Simulation summary

| Formula | Symmetry | Case | Method | Remark | Highest zone-center phonon frequency [cm-1] | measured |
|---|---|---|---|---|---|---|
| MnAu4 | I4/m | - | r2SCAN | without LO-TO splitting | 159 | - |
| ZrNiCuAl | F-43m | +1.5% biaxial strain in the (001) plane, other dimensions held | HSE06 | without LO-TO splitting | 267 | - |
| Ge2STe3 | Cm | - | rVV10 | without LO-TO splitting | 340 | - |
| Sn5SSe3Te | R3m | +1.5% uniaxial strain along [0001], other dimensions held | r2SCAN | doubtful: a control may not isolate what it is meant to, or may not be quite as described; without LO-TO splitting | 206 | - |
| Au2Zn | I4/mmm | - | PBEsol | without LO-TO splitting | 178 | - |
| Ti2PtPdIn2 | P-6m2 | - | PBEsol | without LO-TO splitting | 245 | - |
| Ta3Te4 | P63/m | - | r2SCAN | without LO-TO splitting | 207 | - |
| Ba3MoO6 | C2/m | +2% biaxial strain in the (010) plane, other dimensions held | PBEsol | without LO-TO splitting | 723 | - |
| WRh3 | P63/mmc | - | r2SCAN | without LO-TO splitting | 251 | - |
| copper aluminum ditelluride | R-3m | - | MACE-MPA-0 (machine-learned potential) | without LO-TO splitting | 223 | - |
| MgSnSe2 | R-3m | at 2 GPa | PBEsol | without LO-TO splitting | 294 | - |
| Zr2PbGeS6Se2 | Cm | +1% biaxial strain in the (100) plane, other dimensions held | rVV10 | without LO-TO splitting | 494 | - |
| Lu2CuAu | Fm-3m | - | HSE06 | without LO-TO splitting | 120 | - |
| Ga2AlP2Sb | P3m1 | - | PET-MAD-S 1.6 (machine-learned potential) | without LO-TO splitting | 427 | - |
| AgZn2GaSe4 | I-42m | +2.4% uniaxial strain along [110], other dimensions held | HSE06 | without LO-TO splitting | 242 | - |
| GeSi7C2 | R3m | at 6 GPa | PBEsol | without LO-TO splitting | 772 | - |
| sulfuric acid | C2/c | at 6 GPa | HSE06+D3(BJ) | without LO-TO splitting | 3032 | - |
| YZn2Ga2 | I4/mmm | - | MACE-MPA-0 (machine-learned potential) | without LO-TO splitting | 252 | - |
| alpha-PbO2-type tin dioxide | - | +0.8% biaxial strain in the (001) plane | r2SCAN | without LO-TO splitting | 732 | unstrained SnO2 (rutile, P42/mnm): highest zone-centre phonon = 779.5 cm⁻¹ (powder, 80 K, Raman spectroscopy) |
| RhIr4Al5 | P4/mmm | - | PBEsol | without LO-TO splitting | 445 | - |
| CoNiGe4 | R-3m | - | PBEsol | without LO-TO splitting | 245 | - |
| ZrHfNiSi3 | Amm2 | - | PET-OMat-S (machine-learned potential) | without LO-TO splitting | 358 | - |
| Ga2CS | I-42d | -1.2% biaxial strain in the (100) plane | r2SCAN | without LO-TO splitting | 713 | - |
| LuSeF | P63/mmc | - | r2SCAN | without LO-TO splitting | 354 | - |
| BaCaBiF | P4/nmm | - | PET-MAD-S 1.6 (machine-learned potential) | without LO-TO splitting | 225 | - |
| Hf2Co | P-3m1 | on the lattice of Hf2Ru | PBEsol | without LO-TO splitting | 156 | - |
| LiPd5As | P4/mmm | - | PET-OMat-S (machine-learned potential) | without LO-TO splitting | 321 | - |
| Mg2Sc2MoWO8 | C2/m | -0.75% uniaxial strain along [010] | r2SCAN | not the ground state; without LO-TO splitting | 657 | - |
| TeSe2 | C2 | -1% uniaxial strain along [010] | r²SCAN+D3(BJ) | without LO-TO splitting | 199 | - |
| Sr2CuZnO4 | P4/mmm | on the lattice of Ba2CuZnO4 | PBEsol | without LO-TO splitting | 710 | - |
| Zn2Ga3AlO8 | R-3m | +3% biaxial strain in the (0001) plane | PBEsol | without LO-TO splitting | 662 | - |
| Pt8Ag | I4/mmm | on the lattice of Pt8Cu | r2SCAN | without LO-TO splitting | 205 | - |